Calculated properties

Rb2ZrF6 (P-3m1) / PBE+D3 (remark: the highest of several in any direction) / νLO(Γ): 562 cm⁻¹
K2Hg3Sn2S8 (Aea2) / PBE+D3 / lattice parameter along the a axis: 19.607 angstrom / lattice constant b: 9.915 angstrom / unit cell dimension c: 8.392 angstrom [measured: a = 19.563, b = 9.853, c = 8.467 Å (293 K, diffraction, on the paper's own axes)]
BiMnO3 (C2/c) / r²SCAN+rVV10 / lattice parameter along the a axis: 9.539 angstrom / lattice constant b: 5.493 angstrom / unit cell dimension c: 9.644 angstrom / lattice parameter β: 108.01 deg [measured: a = 9.552, b = 5.627, c = 9.878 Å (single crystal, 300 K, single-crystal X-ray diffraction, on the paper's own axes)]
GdPt2 (Fd-3m) / optB88-vdW / formation enthalpy: -1.13 eV per atom [measured: formation enthalpy = -299.9 kJ/mol (powder, direct synthesis calorimetry)]
AgAuTe4 (P2/c) / B3LYP / B0: 20 GPa [measured: bulk modulus = 41.1 GPa (low-pressure monoclinic P2/c, single crystal, 300 K, high-pressure XRD)]
KFeO2 (Pbca) / AM05 / lattice parameter along the a axis: 5.604 angstrom / lattice constant b: 11.208 angstrom / unit cell dimension c: 15.779 angstrom [measured: a = 5.6, b = 11.26, c = 15.941 Å (320 K, neutron powder diffraction, on the paper's own axes)]
gamma-Ni31Si12 / BLYP / B0: 163 GPa
L12 LaPd3 / r²SCAN+D4 / lattice parameter along the a axis: 4.188 angstrom [measured: a = 4.228 Å (diffraction)]
1T-VSe2 (P-3m1) / vdW-DF3-opt2 / computed bandgap energy: 0.00 eV
orthorhombic BaZn2As2, using the r²SCAN-relaxed structure / mTASK / computed bandgap energy: 1.13 eV [measured: BaZn2As2 (tetragonal ThCr2Si2-type (beta), I4/mmm): band gap = 0.23 eV (ceramic, four-probe dc conductivity)]
cubic TlMnCl3 / r²SCAN+D3 (remark: D3 may have made this false) / lattice parameter along the a axis: 5.012 angstrom [measured: a = 5.004 Å (G0, cubic perovskite, 300 K)]
KF (Fm-3m), using the r²SCAN-relaxed structure / DD-RSH-CAM / computed bandgap energy: 12.74 eV [measured: band gap = 10.7 eV (rocksalt)]
A15 Mo3Al / DFT (PBEsol) / lattice parameter along the a axis: 4.919 angstrom [measured: a = 4.95 Å (A15)]
Heusler Co2FeGe / MACE-MPA-0 (a learned potential that was trained on PBE), at its own relaxed structure and not DFT's / formation enthalpy: -0.16 eV per atom [measured: formation enthalpy = -46 kJ/mol (give or take 0.022, at 298 K, by direct synthesis calorimetry)]
scheelite-type BaMoO4 (I41/a) / vdW-DF3-opt2 / lattice parameter along the a axis: 5.593 angstrom / unit cell dimension c: 12.717 angstrom [measured: a = 5.57, c = 12.79 Å (H0_4 type)]
Ba2GdInTe5 (Cmc21) / optB86b-vdW / total magnetic moment per atom: 0.78 Bohr magnetons per atom
euclase (BeAlSiO4(OH)) / LAK / lattice parameter along the a axis: 4.638 angstrom / lattice constant b: 14.367 angstrom / unit cell dimension c: 4.791 angstrom / lattice parameter β: 100.33 deg [measured: c = 4.633 Å (euclase, monoclinic, single crystal, 300 K, P21/a setting, single-crystal XRD, on the paper's own axes)]
Pd2MnSn (Fm-3m) / B3LYP / lattice parameter along the a axis: 6.529 angstrom [measured: a = 6.383 Å (polycrystal, X-ray diffraction)]
Yb2CdS4 (Fd-3m) / rVV10 / mean atomic volume: 25.2 Å^3/atom [measured: volume = 24.24 Å³/atom (diffraction)]
NaCl, using the r²SCAN-relaxed structure / r²SCAN with independent particles and G0W0's gap / ε∞: 2.28 [measured: electronic permittivity = 2.25 (NaCl structure, square of refractive index)]
YAG (Y3Al5O12) (Ia-3d) / r²SCAN+D4 / elastic stiffness c33: 341 GPa / elastic stiffness c44: 116 GPa / elastic stiffness c66: 116 GPa [measured: C44 = 115 GPa (garnet, single crystal, 298 K)]
Ba2NiWO6 (Fm-3m) / r²SCAN0 / computed minimum vertical gap between the valence and conduction bands: 5.79 eV [measured: band gap = 3.2 eV (powder, UV-visible diffuse reflectance)]
Nb2CAs MAX phase (P63/mmc) / PET-MAD, Reuss's bound at 300 K, on a structure that the potential relaxed and DFT didn't / B0: 183 GPa [measured: bulk modulus = 224 GPa (MAX phase)]
6H-B phase of Ba3NiSb2O9 / B3LYP / lattice parameter along the a axis: 5.870 angstrom / unit cell dimension c: 14.470 angstrom [measured: a = 5.837, c = 14.392 Å (hexagonal elpasolite, X-ray diffraction)]
Heusler Ni2ZrAl / BLYP / mean atomic volume: 14.9 Å^3/atom
antifluorite K2Se / hybrid DFT (HSE06) / formation enthalpy: -1.20 eV per atom [measured: formation enthalpy = -373 kJ/mol (CaF2 structure (C1), 298 K)]
trirutile MgTa2O6 / HSE06+D3 / total (electronic + ionic) dielectric constant: 28.4 [measured: static permittivity = 30.5 (powder, microwave dielectric measurement)]
SrBi2O6 (P-31m) / DFT (r2SCAN) / formation enthalpy: -1.48 eV per atom
BiCuOSe (P4/nmm), using the r²SCAN-relaxed structure / r²SCAN0 / computed minimum vertical gap between the valence and conduction bands: 2.12 eV
scheelite-type PbMoO4 / PET-OMAD, harmonic, on a structure that the potential relaxed and DFT didn't (remark: without LO-TO splitting) / maximum zone-center phonon frequency (no LO-TO splitting): 849 cm⁻¹ [measured: highest zone-centre phonon = 866 cm⁻¹ (powder, Raman)]
BiCu3O2(SeO3)2Cl (Pmmn), on the r2SCAN+rVV10 structure / r²SCAN+rVV10 with independent particles and r²SCAN+rVV10's gap (remark: at long wavelengths) / RI: 2.24 / optical anisotropy Δn: 0.103
K3GdF6 (P21/c) / r²SCANh / computed bandgap energy: 7.77 eV